DFT results

Task: estimate the PET-MAD-S 1.6 (machine-learned potential) result for hexagonal close-packed Nb.
Answer: cell volume per atom 18.7 Å^3/atom
Experiment gives Nb (Im-3m) a volume of 17.98 Å³/atom (diffraction).